| formula | symmetry | functional | V_MLIP (MLIP-relaxed geometry, not DFT-relaxed) [Å3/atom] | MLIP formation energy (MLIP-relaxed structure, no DFT relaxation) [eV per atom] | ΔE_MLIP vs. competing phases (MLIP-relaxed, not DFT-relaxed) [meV atom⁻¹] | experimental value |
|---|---|---|---|---|---|---|
| SrAs2 | P21/c, no. 14 | a learned potential, on a structure that the potential relaxed and DFT didn't | 26.78 | -0.860 | 35 | - |
| Zr3Pt2CuPb3 | P3m1, no. 156 | a learned potential, on a structure that the potential relaxed and DFT didn't | 21.38 | -0.536 | 71 | - |
| Li2NiSi2 | I41/amd, no. 141 | a learned potential, on a structure that the potential relaxed and DFT didn't | 13.03 | -0.267 | 90 | - |
| Sc3B8 | P6/mmm | a learned potential, on a structure that the potential relaxed and DFT didn't | 10.51 | -0.456 | 268 | - |
| B5CN4 | R-3m, no. 166 | a learned potential, on a structure that the potential relaxed and DFT didn't | 6.01 | -0.942 | 140 | - |
| Mg4NiGe | Cmce, no. 64 | a learned potential, on a structure that the potential relaxed and DFT didn't | 19.55 | -0.196 | 45 | - |
| SeO2 (selenium(IV) oxide) | Pbca, no. 61 | a learned potential, on a structure that the potential relaxed and DFT didn't | 14.06 | -0.745 | 52 | SeO2 (P42/mbc): volume = 14.65 Å³/atom (173 K, diffraction), formation enthalpy = -53.9 kcal/mol (crystalline, rotating bomb calorimetry) |
| OF2 (oxygen difluoride) | Aea2, no. 41 | a learned potential, on a structure that the potential relaxed and DFT didn't | 15.18 | 0.033 | 81 | - |
| AgAsSe | Pna21 | a learned potential, on a structure that the potential relaxed and DFT didn't | 25.91 | 0.042 | 151 | - |
| Sc4Ta | Cmcm | a learned potential, on a structure that the potential relaxed and DFT didn't | 22.63 | 0.074 | 74 | - |
| LiRu2SnGe2 | P63/mmc, no. 194 | a learned potential, on a structure that the potential relaxed and DFT didn't | 15.37 | -0.188 | 174 | - |
| MoRe4B3 | Cmcm, no. 63 | a learned potential, on a structure that the potential relaxed and DFT didn't | 11.22 | -0.221 | 75 | - |